First-principles data

trigonal TlSbO3 (P-31c)
functional: r²SCAN+rVV10
bulk elastic modulus: 43 GPa

Mg25Al2O28 (R-3m)
functional: r2SCAN meta-GGA
bulk elastic modulus: 164 GPa

1T-MnSe2 (P-3m1)
functional: r2SCAN meta-GGA
bulk elastic modulus: 23 GPa
experimental value: MnSe2 (Pa-3): bulk modulus 56.1 GPa (powder, synchrotron X-ray diffraction in a diamond-anvil cell)

tetragonal K4Na4Tl3InAl4F24 (P-42m)
functional: r²SCAN+rVV10
bulk elastic modulus: 58 GPa

cubic NaSr3SiS3 (I-43m)
functional: r2SCAN meta-GGA
bulk elastic modulus: 42 GPa

tetragonal Na4Pd3Ge4 (sodium palladium germanide) (P4/mnc)
functional: r²SCAN+rVV10
bulk elastic modulus: 52 GPa

cubic Pt-Cu compound PtCu7 (Fm-3m)
functional: r2SCAN meta-GGA
bulk elastic modulus: 178 GPa

BaSrCoUO6 (P-1)
functional: r²SCAN+U
bulk elastic modulus: 123 GPa

hexagonal Zr6ZnSb2 (zirconium zinc antimonide) (P-62m)
functional: r2SCAN meta-GGA
bulk elastic modulus: 116 GPa

trigonal Ce6UO15 (cerium uranium oxide) (P3m1)
functional: r2SCAN meta-GGA
bulk elastic modulus: 162 GPa

rhombohedral Zr6CN3 (R3)
functional: r2SCAN meta-GGA
bulk elastic modulus: 200 GPa

orthorhombic Cs4ZrTiAs4 (cesium zirconium titanium arsenide) (I222)
functional: r2SCAN meta-GGA
bulk elastic modulus: 20 GPa